Computed values

PET-MAD-S 1.6 (machine-learned potential) gives In3GaAl3Sb7 (R3m) a lowest optical phonon at the zone centre (negative if imaginary) of 22.60 cm⁻¹, a mean lattice thermal conductivity at 300 K of 11.22 W/(m K), a lattice thermal conductivity across the c axis at 300 K of 12.76 W/(m K), a lattice thermal conductivity along the c axis at 300 K of 8.137 W/(m K) and a mean lattice thermal conductivity at 300 K with a single isotope of each element of 11.34 W/(m K). SOGGA11-X gives AuHg2AlS4 (I-42m) (in the AgHg2AlS4 lattice) (remark: doubtful) a computed smallest direct gap of 2.749 eV. HSE06 gives Y2SSe2 (Immm) a computed band gap of 1.94 eV. r²SCAN gives LaCuSn (P63mc) (remark: doubtful: this method may have relaxed the cell to another structure than the given one) an elastic constant C33 of 86.56 GPa and an elastic constant C44 of 45.16 GPa. rVV10 gives black P (Cmce) a volume of 20.4 Å³ per atom. Experiment gives it a volume of 19.03 Å³/atom (293 K, diffraction). optB88-vdW predicts that zinc orthogermanate (Zn2GeO4) (Cmmm) has a formation energy of -1.62 eV per atom. HSE06 gives Ge4SSe2Te (Cmmm) a formation energy of -0.09 eV per atom. BEEF-vdW predicts that InAl4PSb4 (I-4) has a hole mass (harmonic mean over directions) of 0.187 m_e. HSE06 predicts that Li2Ag2SeTe (P-6m2) has an electron effective mass of 0.11 electron masses. PET-OMat-S (machine-learned potential) gives Sr2BiCl (R-3m) an elastic constant C44 of 9.87 GPa, a Poisson's ratio (Hill average) of 0.332, a longitudinal speed of sound in a polycrystal of 2.545 km/s, a transverse speed of sound in a polycrystal of 1.276 km/s and an elastic Debye temperature of 128.3 K. PBEsol+DMFT gives Na2Ti2O5 (C2/m) a largest lasting moment of a d shell in the paramagnet of 0.000 μB and a largest instantaneous moment of a d shell of 1.209 μB. PBEsol predicts that Li2SrSnTe4 (I-42m) has a formation energy of -0.84 eV per atom. r²SCAN predicts that diindium trioxide (In2O3) (C2/m) has a density of 6.986 g/cm³, a mean distance to the nearest neighbour of 2.087 Å, a lattice constant b of 3.305 Å, a lattice constant c of 6.865 Å, a β of the conventional cell of 106.3 ° and a mean distance from the In site to its first shell of neighbours of 2.160 Å. In the lab, In2O3 (bcc, Ia-3) shows a density of 7.18 g/cm³. PBEsol predicts that TiPd7 (Fm-3m) (+3% (001) biaxial strain, out-of-plane dimension fixed) (remark: without LO-TO splitting) has a highest zone-center phonon of 210 cm⁻¹. optB86b-vdW predicts that TaW4Mo (Pm) has a density of states within about 0.4 eV of the Fermi level of 0.437 states/eV per atom. PBEsol gives ZrTaTiSi6 (P2) a lowest optical phonon at the zone centre (negative if imaginary) of 113.0 cm⁻¹, an electron-phonon coupling constant λ of 0.249 and an electrons' mean free path at 300 K of 14.36 nm.